{"compound": "SnSSe", "system": "2D slab", "method": "DFT-PBE", "computed band gap E_g [eV]": 1.0}
{"compound": "skippenite (Bi₂Se₂Te)", "space_group": "#166", "system": "2D slab, N = 2 layers", "method": "r2SCAN+D3(BJ)", "computed band gap E_g [eV]": 1.1, "experimental value": "bulk Bi2Se2Te (alloy, R-3m): band gap = 0.25 eV (ARPES at 10-80 K)"}
{"compound": "MoWS₂Se₂", "space_group": "#8", "system": "2D slab, N = 2 layers", "method": "DFT (LDA)", "computed band gap E_g [eV]": 1.1, "experimental value": "MoWS2Se2 (alloy, P63/mmc): optical gap = 1.74 eV (nanostructure, UV-Vis absorbance)"}
{"compound": "rock salt RbF", "system": "(001) surface plane, 14.4 Å thick", "method": "HSE06@PBE", "computed band gap E_g [eV]": 6.8, "experimental value": "bulk RbF (NaCl structure, Fm-3m): band gap = 10.3 eV"}
{"compound": "Be₂Na₂O₃", "space_group": "#14", "system": "(001) surface plane, 4.9 Å thick", "method": "r2SCAN+D3(BJ)", "computed band gap E_g [eV]": 3.6}
{"compound": "CuPt-ordered GaAlAs₂", "method": "DFT-r2SCAN", "computed band gap E_g [eV]": 1.3}
{"compound": "ZrTi₂HfO₈", "space_group": "#89", "method": "PW91", "computed band gap E_g [eV]": 2.9}
{"compound": "MoWS₄", "space_group": "#51", "method": "HSE06@PBE", "computed band gap E_g [eV]": 1.3, "experimental value": "MoWS4 (alloy, P63/mmc): band gap = 1.4 eV (photoluminescence at ambient conditions)"}
{"compound": "BiBaO₂Cl", "space_group": "#63", "method": "DFT-HSE06", "computed band gap E_g [eV]": 4.5, "experimental value": "band gap = 3.71 eV (powder, UV-vis diffuse reflectance)"}
{"compound": "In2Ga3P5", "space_group": "Imm2", "system": "(100) surface, 6.0 Å film", "method": "PBE+D3(BJ)", "computed band gap E_g [eV]": 0.7, "experimental value": "Ga0.6In0.4P (alloy, F-43m): optical gap = 1.85 eV (approximate, 3.5-4 nm film made by ion implantation on GaP(111), optical absorption)"}
{"compound": "ZnCd₂Te₃", "space_group": "#44", "system": "(100) surface plane, 4.5 Å thick", "method": "DFT-r2SCAN", "computed band gap E_g [eV]": 2.5}
{"compound": "SnGe₄STe₄", "space_group": "#160", "system": "(112̄0) surface plane, 6.3 Å thick", "method": "DFT-HSE06", "computed band gap E_g [eV]": 0.8}
{"compound": "ZnGa2S4", "system": "(101) film, about 9 Å thick (on the ordered crystal's own axes), with Te for the outermost S", "method": "DFT-PBEsol", "computed band gap E_g [eV]": 1.5}
{"compound": "CaSrBr₄", "space_group": "#166", "method": "RPBE", "computed band gap E_g [eV]": 4.3}
{"compound": "stishovite (SiO₂)", "system": "(101) surface plane, 11.3 Å thick", "method": "HSE06@PBE", "computed band gap E_g [eV]": 5.8, "experimental value": "bulk SiO2 (P42/mnm): optical gap = 8.75 eV (single crystal, 290 K, optical absorption threshold)"}
{"compound": "TaAgS₃", "space_group": "#62", "system": "(001) surface plane, 12.3 Å thick", "method": "HSE06@PBE", "computed band gap E_g [eV]": 1.4}